Fe2LuSiC [Cmcm] by r2SCAN meta-GGA → D_calc 8.35 g/cc, energy relative to the most stable decomposition products -21 meV per atom, cohesive energy of the solid 5.64 eV atom⁻¹, density of states at the Fermi level 0.33 per eV per atom
GaKSiTe4 [P4/nbm] by HSE06 hybrid DFT → theoretical minimum direct band gap 1.22 eV
MnMg2N2 [Ibca], neutral V_Mg center, μ_Mg at the Mg-rich limit by r2SCAN+rVV10 → defect formation enthalpy ΔHf 3.08 eV
alpha-GeS by HSE06 hybrid DFT → theoretical minimum direct band gap 1.79 eV, theoretical E_gap with SO coupling 1.65 eV; vs experiment: smallest direct gap 1.59 eV (single crystal, 295 K, photoreflectance), band gap 1.6 eV
Ba4B11O20F [Cmc2_1] by an optimally tuned hybrid (PBE-based) → tuned fraction of short-range exact exchange 35.3 %, mean-square spread of the Wannier orbital chosen for optimal tuning 1.00 Å²
Ta3HfCu3O12 [P2/c], (101)-oriented surface by r2SCAN meta-GGA → γ_surf 1.27 J m-2
NiO [P63/mmc] by r2SCAN+U → largest local moment 1.65 μ_B, saturation magnetization 0.00 T, lowest energy among non-FM spin configurations, referenced to FM -86 meV per magnetic atom; vs experiment: NiO (rhombohedrally distorted rocksalt, antiferromagnetic, Fm-3m): ordered moment 1.9 μB (for Ni, 7.7 K, neutron powder diffraction)
NaLi5MgTe4 [C2/c] by r2SCAN meta-GGA → electron effective mass for density of states calculations 0.61 mₑ, hole DOS mass 2.24 mₑ, ⟨mh*⟩ (r²SCAN) 1.16 mₑ, smallest vertical gap to the next band up among states near the conduction band edge 0.00 eV, effective electron mass mn* in the direction of lowest mass 0.38 mₑ, effective electron mass mn* in the direction of largest mass 0.51 mₑ
Nb3HfSe2 [P2_1/m], (001)-oriented surface by r2SCAN+rVV10 → γ_surf 0.41 J m-2
Hg10GdLiSe4S8 [Pc] by r2SCAN+rVV10 → D_calc 7.15 g/cc, energy relative to the most stable decomposition products 90 meV per atom, cohesive energy of the solid 2.49 eV atom⁻¹
ordered BeGe0.5Si0.5As2 [P2_1] by HSE06 hybrid DFT → theoretical energy band gap 1.30 eV
Sc2CBi [R-3m] by r2SCAN meta-GGA → E_f -0.77 eV atom⁻¹